Computed values

RbAu₂PSe₄ in I222, orthorhombic was studied in LDA, where its electron effective mass equals 0.33 m0.
Within GGA-PBEsol, Cs2SrPb2Se4 in C2/m is found to have an electron effective mass of 0.34 m0.
Within r²SCAN, Ba2Ca2Sn2As3P in Cm (remark: doubtful) is found to have an electron effective mass of 0.59 m0.
HMgOF in Pmn2₁, orthorhombic was studied in r²SCAN, where its electron effective mass equals 0.47 m0.
Within LAK, Rb₂TeBr₂Cl₂I₂ in C2/m, monoclinic (remark: doubtful) is found to have an electron effective mass of 0.53 m0.
Within r²SCAN+D3(BJ)-ATM, an ultrathin sheet of HfPt₂S₆ in R-3, rhombohedral (2 layers) is found to have an electron effective mass of 0.88 m0.
Within HSE06, Cs₂AgCoI₄Cl₂ in C2/m, monoclinic (remark: doubtful) is found to have an electron effective mass of 1.54 m0.
Within rVV10, an ultrathin sheet of Y₂CI₂ in P-3m1, trigonal (2 layers) is found to have an electron effective mass of 0.34 m0.
Within mBJ, Cu₂CdGeSe₂S₂ in Fmm2, orthorhombic is found to have an electron effective mass of 0.18 m0.
Within optB86b-vdW, InGaAl₄P₂Sb₄ in Cm, monoclinic (remark: doubtful) is found to have an electron effective mass of 0.19 m0.
Within HISS, Ba₃Sr₃BiSb₂Cl₃ in Cm, monoclinic (remark: doubtful) is found to have an electron effective mass of 0.45 m0.
Mg₂GeSiN₄ in Pmn2₁, orthorhombic was studied in PBEsol+D3(BJ), where its electron effective mass equals 0.29 m0.
Within LDA, 1T-HfSe2 in P-3m1 is found to have an electron effective mass of 0.42 m0.
Sr₂B₄SnPbS₁₂ in P-1, triclinic was studied in PBEsol+D3(BJ) (remark: doubtful), where its electron effective mass equals 0.80 m0.
Sr₄CaBi₂O₂ in P4/mmm, tetragonal was studied in r²SCAN, where its electron effective mass equals 0.19 m0.
ScSiGeTaO₈ in I-4m2, tetragonal was studied in mBJ (remark: doubtful), where its electron effective mass equals 3.81 m0.
Within EV93, Cs₃RbCd₂Pb₂ in Pm, monoclinic is found to have an electron effective mass of 0.34 m0.
Ca₃Y₃P₃TeS₂ in Cm, monoclinic was studied in AM05 (remark: doubtful), where its electron effective mass equals 0.31 m0.
MgLaNO in Pmc2₁, orthorhombic was studied in vdW-DF2, where its electron effective mass equals 0.38 m0.
CaAgTeF in P4/nmm was studied in SOGGA, where its electron effective mass equals 0.20 m0.
Within r²SCAN, LaYbH₂O₄ in Pm, monoclinic is found to have an electron effective mass of 0.56 m0.
Rb2TeSeS4 in P1 was studied in WC, where its electron effective mass equals 0.87 m0.
InGaAl₃Sb₅ in Imm2, orthorhombic was studied in GGA-PBEsol, where its electron effective mass equals 0.06 m0.
HgHI in P1 was studied in PBEsol+D3(BJ), where its electron effective mass equals 0.36 m0.
Within GGA-PBEsol, K₂Ag₂ZrTe₄ in C222, orthorhombic is found to have an electron effective mass of 0.53 m0.
Within r²SCAN+D3(BJ), Cs₂CaI₄ in I4/mmm, tetragonal is found to have an electron effective mass of 0.59 m0.
Within GGA-PBEsol, Mg₂Hg₂TeSe₃ in Pm, monoclinic is found to have an electron effective mass of 0.07 m0.
Within HISS, Mg₂CdHgTe₄ in P3m1, trigonal is found to have an electron effective mass of 0.13 m0.
Within r²SCAN, Rb2HgGeSe4 in I-4 is found to have an electron effective mass of 0.33 m0.
An ultrathin sheet of Sn₂NiF₆ in P-3, trigonal (2 layers) was studied in r²SCAN, where its electron effective mass equals 2.30 m0.
BiTeCl in P63mc was studied in r²SCAN+D3(BJ), where its electron effective mass equals 0.22 m0. Measurements on BiTeCl (P63mc) find an electron mass of 0.2 m_e (doped, in the basal plane, Shubnikov-de Haas oscillations).
Within rVV10, Re₂STe₃ in P-1, triclinic is found to have an electron effective mass of 1.03 m0.